Simulation summary

* orthorhombic Ra<sub>2</sub>MgSb<sub>2</sub> in Ibam, #72, neutral native Sb interstitial (Sb<sub>i</sub>), 30-atom cell, from the pure elements: LDA (remark: doubtful: it includes the strain energy of another functional's geometry) defect formation enthalpy ΔH<sub>f</sub> 1.3 eV
* Sr2SnSb2 in P4/mbm, (100) surface, 8.2 Å film: PBEsol density of states within about 0.2 eV of the Fermi energy 0.497 states/eV per atom
* monoclinic Sc<sub>6</sub>O<sub>4</sub>N in C2, #5: r2SCAN density of states within about 0.4 eV of the Fermi energy 0.396 states/eV per atom, Hill shear modulus 99.53 GPa, VRH Young's modulus 248.8 GPa, energy of mixing ΔE<sub>mix</sub> (reference states: Sc<sub>6</sub>N<sub>5</sub> and Sc<sub>6</sub>O<sub>5</sub>, both in space group C2/m) -43.07 meV per atom, Poisson's ratio (Voigt–Reuss–Hill average) 0.250, longitudinal wave velocity of the polycrystalline aggregate 8.322 km/s
* trigonal Cu<sub>2</sub>Al<sub>3</sub> in P-3m1, #164, Li atom occupying a Cu lattice site (Li<sub>Cu</sub>), 1 in 12: PBEsol density of states within about 0.4 eV of the Fermi energy 0.286 states/eV per atom
* Zr3CoGe2 in Pnma, (100) surface, 5.3 Å film: PBEsol surface formation energy 1.9 J m⁻²
* tetragonal TaIrCoAl in P4mm, #99, Ti atom occupying a Ta lattice site (Ti<sub>Ta</sub>), 1 in 8: r2SCAN density of states within about 0.4 eV of the Fermi energy 0.605 states/eV per atom
* tetragonal Rh<sub>4</sub>Co<sub>5</sub> in I4/mmm, #139, (110) slab, 10.8 Å film: rMS-RPBEl work function φ 4.6 eV
* thortveitite-type indium germanate: GW (G₀W₀@PBEsol) calculated widest DOS gap near the Fermi level E<sub>F</sub> 3.719 eV, calculated E<sub>gap</sub> (HOMO-LUMO) 3.719 eV [experiment: band gap 4.43 eV]
* Zr5Te6 in P-3m1, Fe substituting for Zr (site 1 of 4), 1 in 15: PBEsol+DMFT long-time d-shell moment in the paramagnet (maximum over sites) 2.416 μ_B, largest instantaneous d-electron local moment 2.620 μ_B
* tetragonal Sc<sub>5</sub>AuAl<sub>4</sub> in P4/mmm, #123, (110) slab, 4.8 Å film: r2SCAN density of states within about 0.2 eV of the Fermi energy 0.846 states/eV per atom
* La4Ti3O12 in R-3, Sn substituting for Ti (site 2 of 2), 1 in 6: GW (G₀W₀@r2SCAN) calculated widest DOS gap near the Fermi level E<sub>F</sub> 4.915 eV, calculated E<sub>gap</sub> (HOMO-LUMO) 4.915 eV [experiment: undoped La4Ti3O12 (R-3): band gap 3.95 eV (powder, diffuse reflectance onset)]
* Cu3Au-type MnNi<sub>3</sub>, Sn atom occupying a Ni lattice site (Sn<sub>Ni</sub>), 1 in 24: PBEsol density of states within about 0.4 eV of the Fermi energy 1.019 states/eV per atom, DOS spin polarization near E<sub>F</sub> 18.01 %, largest single-site spin moment (m<sub>max</sub>) 3.138 μ_B
* tetragonal Nb<sub>2</sub>MnPd in P4/mmm, #123, (110) slab, 6.1 Å film: r2SCAN (remark: doubtful) density of states within about 0.2 eV of the Fermi energy 0.539 states/eV per atom
* CsCl-type RhIn in Pm-3m, #221, Ta atom occupying a Rh lattice site (Ta<sub>Rh</sub>), 1 in 16: r2SCAN density of states within about 0.4 eV of the Fermi energy 0.505 states/eV per atom
* NbMo2 in P-3m1, (10-10) surface, 11.6 Å film: PBEsol+DMFT long-time d-shell moment in the paramagnet (maximum over sites) 0.155 μ_B, largest instantaneous d-electron local moment 1.822 μ_B, quasiparticle mass enhancement 1.115
* Ti4CrCN4 in C2/m, neutral Ti vacancy (next to 2 C and 4 N), 30-atom cell: HSE06 (remark: not the ground state) DOS spin polarization near E<sub>F</sub> -9.29 %, net μ<sub>spin</sub> per cell 6.625 μ_B, largest single-site spin moment (m<sub>max</sub>) 2.514 μ_B